First-principles data

La2Ni2Al intermetallic [Immm]
functional: DFT (PBEsol)
bulk modulus K: 80 GPa

Cu4ZrS4 [I-42m]
functional: DFT (r2SCAN)
remark: without LO-TO splitting
highest-frequency Γ mode without LO–TO splitting: 426 1/cm

NbWMo2 intermetallic [Imm2]
functional: DFT (PBEsol)
computed energy gap: 0.0 eV

MgCdPbZnSe4 [I-4]
functional: hybrid DFT (HSE06)
ΔH_f: -0.8 eV per atom

tantalum tungsten molybdenum nitride (TaWMoN3) [R3]
functional: DFT (r2SCAN)
computed energy gap: 0.0 eV

NbIr intermetallic [P4/mmm], +1.6% biaxial strain in the (110) plane
functional: DFT (PBEsol)
computed energy gap: 0.0 eV
observed: unstrained NbIr (phase not stated): band gap = 0 eV (a metal, no gap)

CsCdBi [P4/nmm], +3.6% shear strain between [100] and [001]
functional: hybrid DFT (HSE06)
electronic DOS in a window of about ±0.2 eV centered on the Fermi energy: 0.062 states/eV per atom
strain energy: 0.884 meV/atom
shear stress σ_s: 0.206 GPa

RaSrBr4 [R-3m], +3% biaxial strain in the (0001) plane
functional: DFT (r2SCAN)
strain perpendicular to the (0001) plane: -3.447 %

MoPt2-type VPt2 [Immm], -1.5% biaxial strain in the (010) plane
functional: HSEsol
volume per atom: 14 Å³/atom
observed: unstrained VPt2 (Immm): volume = 14.39 Å³/atom (diffraction)

thallium tungsten oxide (Tl6WO12) [R-3]
functional: DFT (r2SCAN)
volume per atom: 14 Å³/atom

Mo2PtNi intermetallic [Pmmm]
functional: hybrid DFT (HSE06)
electronic DOS in a window of about ±0.2 eV centered on the Fermi energy: 0.554 states/eV per atom
mean Fermi speed: 4.866 10⁵ m/s

hafnium tantalum titanium silicide (HfTaTiSi6) [P2]
functional: DFT (r2SCAN)
ΔH_f: -0.5 eV per atom